DFT results

Formula; Symmetry; Case; measured; Functional; Result
CoCsCl₃; P6₃/mmc; +0.75% biaxial strain in the (0001) plane; CoCsCl3 (P63/mmc): ordered moment = 3.11 μB (for Co, extrapolated to 0 K, by neutron diffraction, on a single crystal); LDA; "near-Fermi-level density of states (DOS, window half-width ≈ 0.2 eV) 0.951 states/eV per atom; spin polarization P close to the Fermi level -99.91 %; maximum spin magnetic moment on a single atom 2.395 μB"
V2RhPt; Cmmm; -; -; rev-vdW-DF2; "near-Fermi-level density of states (DOS, window half-width ≈ 0.2 eV) 0.926 states/eV per atom; average Fermi velocity 4.005 10⁵ m/s"
NiCo₅Ru₄; P6̄m2; -; -; MS-B86bl; "near-Fermi-level density of states (DOS, window half-width ≈ 0.2 eV) 0.892 states/eV per atom; spin polarization P close to the Fermi level -14.42 %; maximum spin magnetic moment on a single atom 1.829 μB"
WMoHfN₃; Imm2; -; -; rev-vdW-DF2; near-Fermi-level density of states (DOS, window half-width ≈ 0.2 eV) 0.539 states/eV per atom
MoCo2Ti; I-4m2; at 10 GPa; -; PBEsol; "near-Fermi-level density of states (DOS, window half-width ≈ 0.2 eV) 1.010 states/eV per atom; average Fermi velocity 2.624 10⁵ m/s; enthalpy relative to the I4/mmm phase 67.41 meV atom⁻¹"
TiFe₄Si₃; P4/mmm; -; -; PBEsol; near-Fermi-level density of states (DOS, window half-width ≈ 0.2 eV) 0.260 states/eV per atom
SnV2S5Te; P3m1; +1.5% biaxial strain in the (0001) plane, other dimensions held; -; r²SCAN+D3(BJ); "near-Fermi-level density of states (DOS, window half-width ≈ 0.2 eV) 0.168 states/eV per atom; spin polarization P close to the Fermi level 80.31 %; maximum spin magnetic moment on a single atom 1.310 μB; strain energy 5.550 meV atom⁻¹; mean in-plane stress σ_∥ (positive = tensile) 2.866 GPa"
Zn₂Ni₂NbTi; P3̄m1; -0.75% biaxial strain in the (0001) plane; -; WC; near-Fermi-level density of states (DOS, window half-width ≈ 0.2 eV) 0.469 states/eV per atom